PW91 gives the (10-10) hcp Ru surface (film 7.0 angstroms in thickness) an average DOS within approximately ±0.2 eV of the Fermi level of 1.394 states/eV per atom.
r2SCAN+rVV10 gives CoC2N2S2 (space group C2/m) a V/N of 14.9 Å^3/atom. In the lab, CoC2N2S2 (C2/m) shows a volume of 16.55 Å³/atom (2 K, diffraction).
PBEsol gives Ga substituting for Zn in MgZnO2 (space group R-3m) (1 in 8) a substitution energy E_sub of 0.88 eV.
PBEsol predicts that a sheet of SnMgO2 (remark: doubtful) has an electron affinity (EA) of 3.00 eV.
PBEsol gives the (110) surface of BaCuInH6 (space group F-43m) (8.1 Å film) an average DOS within approximately ±0.2 eV of the Fermi level of 0.189 states/eV per atom.
PET-OMAD-S+D3(BJ) (machine-learned potential) gives Bi4S3Te3 (space group C2/m) a formation enthalpy of -0.32 eV atom⁻¹.
PBE gives monoclinic FeNi2B3 (space group No. 12) an average DOS within approximately ±0.4 eV of the Fermi level of 0.449 states/eV per atom, a spin polarization near the Fermi level of -16.43 % and a largest atomic spin magnetic moment of 0.710 μ_B.
r2SCAN gives substitutional magnesium on the yttrium site (Mg(Y)) in rhombohedral YAlN2 (space group No. 166) (on 1 of 7 sublattice sites) a lattice parameter along the a axis of 3.169 Å, a unit-cell edge length c of 15.35 Å, a mean dopant-site bond length (CN = 6) of 2.286 Å and a per-atom volume change ΔV/V_0 of -2.453 %.
PBE predicts that the (110) tetragonal RhNiAl2 surface (space group No. 123) (film 4.2 angstroms in thickness) has an average DOS within approximately ±0.2 eV of the Fermi level of 0.571 states/eV per atom.
PBEsol gives the (100) surface of NbS2 (space group P42/mnm) (15.0 Å film) an average DOS within approximately ±0.2 eV of the Fermi level of 0.621 states/eV per atom.
PBE+U predicts that cubic Zn4TeSe3 (space group No. 215) (remark: doubtful) has a ⟨ε_∞⟩ of 7.626.
rev-vdW-DF2 predicts that a freestanding sheet of monoclinic TaWS4 (space group No. 8) (N = 2 layers) has an average DOS within approximately ±0.2 eV of the Fermi level of 0.421 states/eV per atom.
HSE06 predicts that Sn substituting for Ta in TaVO5 (space group Pnma) (1 in 4) (remark: doubtful) has a net spin magnetisation per cell of 0.998 μ_B.
PBEsol predicts that the (100) orthorhombic PdNiGe2 surface (space group No. 31) (film 5.3 angstroms in thickness) has a surface energy γ of 1.40 J/m².
PBE+D3(BJ) predicts that Hf3S5Te (space group R3) has a lattice parameter along the a axis of 6.326 Å, a unit-cell edge length c of 18.18 Å, a density ρ of 6.512 g/cc, a mean nearest-neighbour (NN) spacing of 2.575 Å and an average layer-to-layer distance of 6.058 Å.
PBEsol predicts that the (10-10) surface of TaW2N3 (space group P-62c) (4.3 Å film) (remark: doubtful: it includes the strain energy of another functional's geometry) has a surface energy γ of 2.71 J/m².